| Formula | Symmetry | Theory | Remark | Result | experiment |
|---|---|---|---|---|---|
| defect stannite zinc gallium selenide | - | r²SCAN | - | computed direct band gap 1.60 eV | band gap = 2.44 eV (defective stannite, single crystal, 0 K, temperature-dependent optical absorption) |
| 6H-rubidium magnesium fluoride | - | HSE06 | - | computed direct band gap 9.33 eV | - |
| Ba(BrO3)2·H2O | C2/c, #15 | HSE06 | - | computed direct band gap 6.06 eV | - |
| orthorhombic lanthanum vanadite | - | r²SCAN+U+rVV10 | - | computed direct band gap 1.21 eV | - |
| PbCa3S4 | Pm-3m, #221 | HSE06 | - | computed direct band gap 1.47 eV; computed band gap with SOC 0.32 eV | - |
| Sn2Sr3O7 | Cmcm, #63 | r²SCAN+rVV10 | - | computed direct band gap 3.33 eV | - |
| SnPO5H | P-1, #2 | HSE06 | - | computed direct band gap 5.28 eV; mass density 4.11 g/cm³; energy relative to competing phases 6 meV per atom | - |
| MgAs2 | I4122, #98 | HSE06 | - | computed direct band gap 1.49 eV | - |
| InMg2CuS4 | Pmn21, #31 | HSE06 | - | computed direct band gap 2.50 eV; mass density 3.33 g/cm³; energy relative to competing phases 16 meV per atom | - |
| aluminum monoxycarbide (Al2CO) | R-3m, #166 | HSE06 | - | computed direct band gap 1.76 eV | - |
| ScO2 | C2/m | HSE06 | - | computed direct band gap 5.46 eV | - |
| Sb2Se2S | R-3m, #166 | HSE06 | - | computed direct band gap 0.31 eV; computed band gap with SOC 0.18 eV | Sb2Se2S (alloy, Pnma): band gap = 1.25 eV (nanostructure, optical absorption) |
| Sc3ZrO6 | Ia-3 | r²SCAN+rVV10 | - | computed direct band gap 0.52 eV | - |
| AlCdCuTe3 | Cm, #8 | HSE06 | - | computed direct band gap 1.51 eV; computed band gap with SOC 1.35 eV | - |
| rutile SnO2 | P42/mnm | r²SCANh | - | computed direct band gap 2.79 eV; computed band gap with SOC 2.80 eV; mass density 6.98 g/cm³; energy relative to competing phases -522 meV per atom | band gap = 3.6 eV (bulk), band gap = 3.47 eV (298 K), density = 6950 kg/m³ (tetragonal, 293 K) |
| BaHgSe2 | Pmc21 | HSE06 | - | computed direct band gap 1.64 eV; computed band gap with SOC 1.50 eV | band gap = 1.56 eV (optical diffuse reflectance spectroscopy) |
| HgAg2SiSeS3 | Cm, #8 | HSE06 | - | computed direct band gap 1.54 eV; computed band gap with SOC 1.34 eV; mass density 5.50 g/cm³; energy relative to competing phases 26 meV per atom | - |
| Ti2V2O7 | C2/m | r²SCAN+U | - | computed direct band gap 1.51 eV | - |
| AlCuTeS | Cc, #9 | HSE06 | - | computed direct band gap 2.50 eV; computed band gap with SOC 2.44 eV | - |
| LiTlTi4P6O24 | R-3, #148 | HSE06 | - | computed direct band gap 3.87 eV; computed band gap with SOC 3.82 eV; mass density 3.51 g/cm³; energy relative to competing phases 18 meV per atom | - |
| InBiTeO6 | P-31c, #163 | HSE06 | - | computed direct band gap 3.68 eV; computed band gap with SOC 2.92 eV | - |
| BaHf4N6 | Cmcm | r²SCANh | - | computed direct band gap 1.33 eV; computed band gap with SOC 1.31 eV; mass density 10.45 g/cm³; energy relative to competing phases 18 meV per atom | - |
| TeSO4 | Cc | HSE06 | - | computed direct band gap 4.58 eV; computed band gap with SOC 4.06 eV | - |
| samarium scandate (SmScO3) | Ibca, #73 | HSE06 | 4f levels left out | computed direct band gap 5.18 eV; computed band gap with SOC 5.13 eV | SmScO3 (Pnma): band gap = 5.55 eV (film, ellipsometry) |